compound; space group; case; experiment; method; remark; result
MgAg₂SiSe₂S₂; Pc, no. 7; -; -; PET-OMAD-S (machine-learned potential); -; "arithmetic mean of the Voigt and Reuss shear moduli 15.41 GPa; Hill Young's modulus EH 42.13 GPa; ω_max(Γ) of the simulation cell 503.1 cm^-1; ΔH_mix relative to MgAg₂SiSe₄ (Pmn21) and MgAg₂SiS₄ (Pmn21) 3.196 meV per atom; polycrystalline Poisson's ratio ν (Hill average) 0.367; polycrystalline P-wave velocity 4.033 km s⁻¹"
Rb₂NaNbO₄; I4̄2m, no. 121; -; -; DFT (PBEsol); doubtful; harmonic average of the effective mass of holes over crystal directions 2.589 m₀
HgGa₄P₄Se; R3m, no. 160; -; -; PBEsol+D3(BJ); doubtful: it includes the strain energy of another functional's geometry; E_f -0.30 eV/atom
Nb₃Se₂Te₄; P3m1, no. 156; P = 2 GPa; -; r²SCAN+rVV10+SOC; -; average DOS within approximately ±0.2 eV of the Fermi level 0.962 states/eV per atom
TiZrGe; P4/nmm; -; -; r²SCAN+rVV10; -; E_f -0.49 eV/atom
Al₃As₃Si₃Se₂S; P31m, no. 157; -; -; r²SCAN+D3(BJ); -; average volume per atom 23.4 A^3/atom
gallium antimonide; -; P = 4.5 GPa; GaSb (zinc blende, F-43m) at ambient pressure: highest zone-centre phonon = 225.6 cm⁻¹ (Raman scattering); PET-OMat-S (machine-learned potential); without LO-TO splitting; highest phonon wavenumber at q = 0 (without LO–TO splitting) 234 cm^-1
CdGaBiTe; R3m, no. 160; -; -; PET-OMAD-S (machine-learned potential); -; "arithmetic mean of the Voigt and Reuss shear moduli 16.36 GPa; Hill Young's modulus EH 43.22 GPa; elastic stiffness c11 64.62 GPa; elastic stiffness c12 28.45 GPa; elastic stiffness c13 25.74 GPa; elastic stiffness c33 73.28 GPa"
MgNi₃Ag₂; P3̄m1, no. 164; -; -; PBEsol+DMFT; -; "largest paramagnetic-state d-shell local moment at long times 0.198 μB; largest instantaneous d-shell magnetic moment 0.955 μB; m*/m_band 1.764"
AgInAt₄; I4̄, no. 82; -; -; r2SCAN meta-GGA; -; E_f -0.67 eV/atom
TiMoRu3Co3; P4mm; -; -; DFT (PBEsol); -; E_f -0.13 eV/atom
In₂AlBP₄; I4̄2m, no. 121; -; -; r2SCAN meta-GGA; -; average volume per atom 20.3 A^3/atom
D019 Fe₃Sn; -; (0001) biaxial strain, ε = +2.4%; unstrained Fe3Sn (P63/mmc): saturation moment per atom = 1.7 μB (single crystal, 2 K, SQUID magnetometry); r2SCAN meta-GGA; -; net magnetic moment μ 2.03 μ_B/atom
beta-HgS; F-43m; +1% uniaxial strain along [001], other dimensions held; -; SCAN; -; "strain-induced change in total energy 0.281 meV per atom; uniaxial tensile stress (negative in compression) 0.678 GPa"
YInSc2Te2; P4mm; +0.8% biaxial strain in the (001) plane; -; r2SCAN meta-GGA; without LO-TO splitting; highest phonon wavenumber at q = 0 (without LO–TO splitting) 256 cm^-1
Hf₂Zr₃Ga; P4/mmm, no. 123; -; -; rSCAN; -; average DOS within approximately ±0.2 eV of the Fermi level 1.172 states/eV per atom